Simulation summary

orthorhombic Mo₂NiB₂
functional: r2SCAN
ρ_calc: 8.85 g cm⁻³
signed distance to the hull of all other phases (positive above): -24 meV atom⁻¹
E_coh per atom: 6.16 eV/atom
DOS at the Fermi level: 0.35 per eV per atom
lab value: density 8.836 g/cm³

lead tin telluride (Pb₃SnTe₄) [P4/mmm, No. 123]
functional: r2SCAN+rVV10
net spin moment: 0.00 μB per atom

radium magnesium antimonide (RaMg₂Sb₂) [P3̄m1, No. 164]
functional: AFQMC on cohesion (with the RPA's size correction)
E_coh (AFQMC): 2.97 eV/atom
fraction of the cohesive energy due to electron correlation: 45 %

mullite-type Bi₂Al₄O₉
functional: r2SCAN
net spin moment: 0.00 μB per atom

BiScO4 [P2/c]
functional: the RPA on a reaction (on r2SCAN's orbitals, with some energies from r2SCAN)
remark: from its rivals
average potential for lithium uptake down to 1.5 V in the random phase approximation: 2.48 V

Ba₃NiRuIrO₉ [P3̄m1, No. 164]
functional: r2SCAN
ρ_calc: 7.44 g cm⁻³
signed distance to the hull of all other phases (positive above): 12 meV atom⁻¹
E_coh per atom: 5.29 eV/atom
DOS at the Fermi level: 0.33 per eV per atom

SrMg2Ga2N4 [C2/m]
functional: r2SCAN
bulk modulus B: 127 GPa

CsCl-type TiCo
functional: r2SCAN
G: 90 GPa
Young's modulus: 226 GPa
lab value: shear modulus 54 GPa, Young's modulus 143 GPa

Dy-Fe-Al compound DyFe₂Al₁₀ [Cmcm, No. 63]
functional: r2SCAN
remark: 4f moments left out; the magnetic order is undecided
net spin moment: 0.00 μB per atom

potassium indium selenide (KInSe₂) [Fdd2, No. 43]
functional: HSE06
calculated smallest direct band-gap energy Eg,dir: 2.41 eV
ρ_calc: 3.92 g cm⁻³
lab value: KInSe2 (C2/c): band gap 2.71 eV (film, UV/visible spectroscopy)

magnesium bismuth nitride (Mg₂BiN) [Imma, No. 74], (101)-oriented surface
functional: r2SCAN+rVV10
E_surf: 0.84 J m⁻²

low-temperature Mn₄Al₁₁
functional: PBEsol+DMFT at 600 K with a fixed double counting, paramagnetic
Eg (DMFT, paramagnetic): 0.0 eV
DMFT mass renormalization: 2.97
Sommerfeld coefficient γ per formula unit from DMFT: 77.3 mJ/(mol K²)
max. local √⟨m_z²⟩ (DMFT): 2.37 μ_B
largest persistent on-site moment along one axis in the paramagnetic DMFT solution: 1.49 μ_B

LuAsP₄ [P2₁/m, No. 11]
functional: HSE06
calculated smallest direct band-gap energy Eg,dir: 1.14 eV
calculated band gap including spin-orbit coupling: 0.75 eV

Sr3Sc4O9 [R3]
functional: r2SCAN
bulk modulus B: 133 GPa

chalcopyrite ZnSiAs₂
functional: r2SCAN
E_rel (α-NaFeO₂ type): 371 meV atom⁻¹

chalcopyrite MgSnAs₂
functional: r2SCAN
net spin moment: 0.00 μB per atom